Crystal & Space group & System & Functional & Remark & Result & measured \\
\hline
GeSb$_2$S$_2$Te$_2$ & - & free-standing 2D crystal & rVV10 & doubtful & EA 5.58 eV & - \\
SrHfO$_3$ & No. 74 & - & GGA-PBE & - & ε(0) 35.5 & SrHfO3 (orthorhombic perovskite, Pnma): static permittivity = 26.2 (300 K, parallel-plate capacitance) \\
InI & - & free-standing 2D crystal, +1% uniaxial strain in its plane, at right angles to a shortest lattice vector & GGA-PBE & - & lowest zone-center optical phonon frequency (negative if imaginary) 25.65 cm^-1 & - \\
BaHf$_2$O$_5$ & No. 12 & - & SevenNet-0+D3(BJ) (machine-learned potential) & - & atomic volume 14.9 Å^3/atom & - \\
ordered Mg$_{0.25}$Cd$_{0.25}$Zn$_{0.5}$O & No. 8 & - & HSE06@PBE & - & calculated band gap 2.46 eV & - \\
TiBiMn$_2$O$_6$ & No. 146 & - & PET-OMat-S (machine-learned potential) & without LO-TO splitting & highest Γ-point phonon frequency 602 cm^-1 & - \\
WP & No. 187 & - & MACE-MPA-0 (machine-learned potential) & - & atomic volume 14.4 Å^3/atom & WP (Pnma): volume = 14.39 Å³/atom (diffraction) \\
KYHf2S6 & Amm2 & - & GGA-PBEsol & - & hole effective mass m$_h$* harmonically averaged over directions 0.812 m_0 & - \\